DFT results

[r2SCAN+rVV10] NaCaSb (P-62m): volume per atom = 28.5 Å3/atom
[r2SCAN+D4] triclinic NbOBr2 (P-1): volume per atom = 23.3 Å3/atom
[r²SCAN] hexagonal SnIrGdH2 (P63/mmc): volume per atom = 14.7 Å3/atom
[r²SCAN] BaIrIn4 (Pmma): volume per atom = 25.6 Å3/atom [experimental value: volume 25.03 Å³/atom (273 K, diffraction)]
[r2SCAN+rVV10] Li5Hg2Bi5 (P4mm): volume per atom = 22.9 Å3/atom
[r2SCAN+rVV10] CsCuTe (P63/mmc): volume per atom = 32.8 Å3/atom
[r2SCAN+rVV10] trigonal HgK2Cs2S2 (P3m1): volume per atom = 40.4 Å3/atom
[r²SCAN] Ca3Y(BO3)3 (Ama2): volume per atom = 12.1 Å3/atom
[optB86b-vdW] monoclinic MoNbNaO6 (Cm): volume per atom = 13.7 Å3/atom
[r²SCAN] AcAlO3 (Pm-3m): volume per atom = 11.5 Å3/atom
[r2SCAN+rVV10] tetragonal Bi3O2SI3 (P4mm): volume per atom = 27.5 Å3/atom
[r²SCAN] rhombohedral WAsSe (R-3m): volume per atom = 20.6 Å3/atom
[rev-vdW-DF2] Nb5Mo4Pd (P4/mmm): volume per atom = 16.6 Å3/atom
[rev-vdW-DF2] tetragonal CaLiN (P4/nmm): volume per atom = 11.9 Å3/atom
[r²SCAN] CaMg7B2 (P3m1): volume per atom = 19.7 Å3/atom
[r2SCAN+rVV10] Zr2NH2 (P-3m1): volume per atom = 10.2 Å3/atom